Computed values

* RbPbSnTe2Cl (Pmn21): HSE volume 35 Å³ per atom
* VZn3 (Pm-3m): GGA-PBE volume 14 Å³ per atom [measured: volume = 14.24 Å³/atom (diffraction)]
* Ba3WN4 (Pbca): r²SCAN volume 22 Å³ per atom
* tetragonal Co4Zn3Ge3 (I4/mmm): r²SCAN volume 13 Å³ per atom
* SmPdP (P63/mmc): r²SCAN volume 20 Å³ per atom
* LaRhGe (P213): r²SCAN volume 23 Å³ per atom
* Ni5Al3Si7 (I-4m2): r²SCAN volume 13 Å³ per atom
* tetragonal LaPtP (I4_1md): r2SCAN+rVV10 volume 21 Å³ per atom
* tetragonal RbCaAs (P4/nmm): r2SCAN+rVV10 volume 34 Å³ per atom
* trigonal Ba3Pd2Tl (P-3m1): r²SCAN volume 32 Å³ per atom
* trigonal Np2N2Se (P-3m1): r²SCAN volume 18 Å³ per atom
* rhombohedral ordered PdAs1.5P0.5 (R-3): r²SCAN volume 18 Å³ per atom